First-principles data

With DFT-HSE06, we obtain for Sc6AlN7 [Immm] (+1.6% biaxial strain in the (001) plane, other dimensions held) a calculated smallest direct gap of 1.519 eV and a mean in-plane stress, positive in tension of 8.372 GPa. Calculations on MgZn2S3 [Immm] with MACE-MPA-0 (machine-learned potential) yield a volume of 16.9 Å³/atom. With DFT-PBEsol, we obtain for Ga2Al5P4As3 [R3m] a bulk modulus of 80 GPa. Calculations on NaO2Cl [C2/c] (+0.5% uniaxial strain along [001]) with DFT-r2SCAN (remark: without LO-TO splitting) yield a highest zone-center phonon frequency of 841 cm-1. Calculations on CaLaPt [Cmcm] with DFT-PBEsol yield an elastic Debye temperature of 167.2 K. With r2SCAN+SOC, we obtain for Tl2CdZnF6 [P4/mmm] a formation energy of -2.25 eV/atom. With DFT-PBEsol, we obtain for ZrWAg [P4/nmm] (remark: without LO-TO splitting) a highest zone-center phonon frequency of 210 cm-1. With PET-OMat-S (machine-learned potential), we obtain for Sr3CaRh6Mg2 [R3m] a bulk modulus of 78 GPa. Calculations on ordered Hf0.75Zr0.25Cl2 [R3m] with rVV10 yield a mean electron effective mass of 0.65 m_e. With DFT-r2SCAN, we obtain for W5Fe [P4/mmm] a lowest optical phonon at the zone centre (negative if imaginary) of 89.44 cm⁻¹. Calculations on scandium orthoniobate [C2/m] (+1.6% biaxial strain in the (001) plane) with DFT-HSE06 yield a longest distance from Nb to its first shell of neighbours of 2.283 Å and a strain normal to the (001) plane of -0.938 %. With DFT (LDA), we obtain for Ba2As [Fm-3m] a calculated band gap of 0.00 eV. Calculations on Ag2ZnGeS4 [I-42m] with DFT-HSE06 yield a calculated band gap of 1.73 eV. Experiment gives it a band gap of 2.5 eV (tetragonal). With DFT-HSE06, we obtain for Sc2Cu2C [R-3m] (remark: doubtful: it includes the strain energy of another functional's geometry) a formation energy of -0.24 eV/atom. With MS0, we obtain for TaRu5 [P-62m] a density of states within about 0.2 eV of the Fermi level of 1.002 states/eV per atom. Calculations on CdO [P42/mnm] with DFT-PBEsol (remark: without LO-TO splitting) yield a highest zone-center phonon frequency of 489 cm-1. As measured, CdO (rocksalt, Fm-3m) has a highest zone-centre phonon of 262 cm⁻¹ (infrared measurements). Calculations on TaAsS [P2_1/c] with DFT-PBEsol yield a volume of 17.8 Å³/atom. With WC, we obtain for zircon-type hafnium(IV) silicate (+1% biaxial strain in the (100) plane) an energy relative to the unstrained cell of 3.655 meV/atom and a mean in-plane stress, positive in tension of 5.318 GPa. With OFR2, we obtain for Mg2Hf2Pd [I4/mmm] a density of states within about 0.2 eV of the Fermi level of 0.962 states/eV per atom. Calculations on Ti3Cu2 [I4/mmm] with DFT-HSE06 yield a density of states within about 0.2 eV of the Fermi level of 0.770 states/eV per atom. With r2SCAN-L, we obtain for Ga4AlP2N2Sb [Imm2] a density of states within about 0.4 eV of the Fermi level of 0.093 states/eV per atom. Calculations on YRh2Al2 [Fmmm] with PET-MAD-S 1.6 (machine-learned potential) yield a volume of 17.7 Å³/atom. With DFT-r2SCAN, we obtain for AgGaTe2O8 [C2/m] a formation energy of -0.96 eV/atom. With rVV10, we obtain for PbCdSe2 [P3m1] a formation energy of -0.47 eV/atom. With rev-vdW-DF2, we obtain for 3R-WS2 [R3m] (-1.2% biaxial strain in the (0001) plane) a volume of 17.7 Å³/atom. As measured, unstrained WS2 (R3m) has a volume of 17.74 Å³/atom (diffraction). Calculations on KNaLi2Te2 [P4mm] with DFT-HSE06 yield a formation energy of -1.15 eV/atom. Calculations on InMnVCl6 [P312] with DFT (LDA) (remark: doubtful: it relaxed to a cell whose proportions differ from the given one's by over 8%) yield a net magnetic moment of 0.78 μB/atom. Calculations on RbGaBr6 [P1] with DFT-r2SCAN yield a formation energy of -1.17 eV/atom. Calculations on iridium [R-3m] with DFT-r2SCAN yield a density of states within about 0.2 eV of the Fermi level of 1.039 states/eV per atom, a mean Fermi velocity of 5.502 10⁵ m/s, a shear modulus (Hill average) of 184.4 GPa, a Young's modulus (Hill average) of 475.6 GPa, an energy relative to the fcc structure of 60.57 meV/atom and a Poisson's ratio (Hill average) of 0.289. In experiments on Ir (Fm-3m), the Poisson's ratio is 0.26. In experiments on Ir (fcc, Fm-3m), the shear modulus is 210 GPa (293 K) and the Young's modulus is 515 GPa. With DFT-r2SCAN, we obtain for ordered AlP0.5As0.5 [Pmc2_1] (+1.5% uniaxial strain along [100]) a longest distance from P to its first shell of neighbours of 2.394 Å and a mean transverse strain of -0.365 %. With DFT-r2SCAN, we obtain for MgO [Fm-3m] (+1.6% uniaxial strain along [110]) (remark: without LO-TO splitting) a highest zone-center phonon frequency of 417 cm-1. As measured, unstrained MgO (rocksalt, Fm-3m) has a highest zone-centre phonon of 396.5 cm⁻¹ (single crystal, 295 K, infrared reflectance). With r2SCAN+D3(BJ), we obtain for LuYO3 [P2_1/m] a static dielectric constant of 11.7.